formula & symmetry & case & method & volume [Å³/atom] & observed \\
\hline
Sc3AuZn3Si2 & P-62m & - & BEEF-vdW & 17 & - \\
In2GaP3 & #119 & 4 GPa & optB88-vdW & 24 & - \\
Cu3Au-type Pt3Sn & - & (001) biaxial strain, ε = -1% & r2SCAN+SOC & 16 & unstrained Pt3Sn (Pm-3m): volume = 16.00 Å³/atom (diffraction) \\
ScZrRu2 & #225 & - & AM05 & 16 & - \\